Compound & Symmetry & Case & Functional & Remark & Result & experiment \\
\hline
Cu$_{6}$IrNi & P4/mmm & - & vdW-DF-cx & - & theoretical band gap 0.0 eV & - \\
Al$_{3}$YN$_{4}$ & R3m & - & PBEsol & doubtful: the cell is unstable against strain in DFT & elastic constant C11 240.9 GPa; elastic constant C12 148.4 GPa; elastic constant C13 79.43 GPa; elastic constant C33 387.5 GPa; elastic constant C44 -221.2 GPa & - \\
InGaSbAs & Pmm2 & - & HSE06 & - & theoretical smallest direct gap 0.227 eV & - \\
InFeRuTa & F$\bar{4}$3m & - & AM05 & - & bulk modulus 233 GPa & - \\
SnUS & P4/nmm & - & HSE06 & doubtful: the cells may be in different spin or electronic states, so their differences needn't come from the stated change & formation energy -1.3 eV/atom & - \\
CaPb$_{2}$B$_{6}$O$_{12}$ & R$\bar{3}$ & - & mBJ & - & electron effective mass 1.78 m_e & - \\
MoCr$_{2}$Te$_{6}$ & C2/m & in the unit cell of V$_{2}$MoTe$_{6}$ & rVV10 & doubtful & theoretical band gap 0.0 eV & - \\
Cu$_{2}$RbCsF$_{6}$ & I422 & - & HSE06 & - & formation energy -2.1 eV/atom & - \\
NiTiSi$_{2}$ & P4/mmm & - & r2SCAN & - & density of states within about 0.2 eV of the Fermi level 0.463 states/eV per atom; mean Fermi velocity 4.348 10⁵ m/s & - \\
GaAlAu$_{10}$Sr$_{2}$ & P$\bar{4}$m2 & -3% axial strain in the [001] direction & PET-OMat-S (machine-learned potential) & - & volume 20 Å³/atom & - \\
antifluorite ReK$_{2}$Cl$_{6}$ & - & - & PBEsol & not the ground state & formation energy -1.3 eV/atom & formation enthalpy = -1333 kJ/mol (solution thermochemistry) \\
Hf3Fe2Cu & P4/mmm & - & r2SCAN & - & formation energy -0.1 eV/atom & - \\
Cs2CdZnF6 & Fm-3m & - & PET-MAD-S 1.6 (machine-learned potential) & - & bulk modulus 69 GPa & - \\
CS$_{2}$ & P4$_{2}$/mnm & - & DD-RSH-CAM & - & theoretical band gap 5.1 eV & - \\
VW$_{3}$S$_{7}$Te & P3m1 & ferromagnetic & rev-vdW-DF2 & - & volume 19 Å³/atom & - \\
NOClF$_{4}$ & I4cm & under 1 GPa & rev-vdW-DF2 & - & electron effective mass 2.11 m_e & - \\